How well do first-principles methods describe CaZn2Sb2 (P-3m1)?

Lattice constant a. Calculations give 4.444 Å with r²SCAN, 4.369 Å with LDA, 4.495 Å with GGA-PBE and 4.418 Å with GGA-PBEsol. Measurements give 4.441 Å (diffraction) and 4.434 Å (trigonal CaAl2Si2 type, 173 K, single crystal x-ray diffraction).

Volume. Calculations give 24.82 Å³/atom with GGA-PBEsol, 25.81 Å³/atom with HSE06, 24.94 Å³/atom with vdW-DF-cx, 23.95 Å³/atom with LDA, 26.16 Å³/atom with GGA-PBE, 24.68 Å³/atom with PET-OMAD-S (machine-learned potential), 25.45 Å³/atom with PET-MAD-S 1.6 (machine-learned potential), 25.09 Å³/atom with r²SCAN+rVV10, 26.33 Å³/atom with MACE-MPA-0 (machine-learned potential), 26.23 Å³/atom with SevenNet-l3i5 (machine-learned potential), 25.13 Å³/atom with r²SCAN+D4, 26.2 Å³/atom with CHGNet 0.3.0 (machine-learned potential), 25.43 Å³/atom with optB86b-vdW and 25.49 Å³/atom with r²SCAN. Measurements give 25.50 Å³/atom (diffraction).

Transverse speed of sound. Calculations give 1.84 km/s with r²SCAN+rVV10. Experiment gives 2.09 km/s (on a polycrystal) and 2.094 km/s (polycrystal).

Lattice thermal conductivity at 300 K. Calculations give 3.3 W/(m K) with r²SCAN+rVV10. Experiment gives 2.5 W/(m K) (thermal conductivity, polycrystal, 302 K, less the electrons' part).

Longitudinal speed of sound. Calculations give 3.76 km/s with r²SCAN+rVV10. Experiment gives 3.903 km/s (polycrystal) and 3.9 km/s (on a polycrystal).

Band gap. Calculations give 0.68 eV with GW (G0W0 from HSE06), 0.13 eV with r²SCAN, 0.00 eV with PBE+SOC, 0.00 eV with GGA-PBE, 0.00 eV with PBE+D3(BJ), 0.00 eV with revTPSS, 0.00 eV with LDA (VWN), 0.00 eV with LDA, 0.51 eV with HSE06, 0.00 eV with GGA-PBEsol, 0.24 eV with HSE06 with spin-orbit coupling, 0.15 eV with r²SCAN+rVV10, 0.00 eV with rev-vdW-DF2 and 0.00 eV with SCAN. Measurements give 0.26 eV (polycrystal, thermal gap from the Seebeck maximum).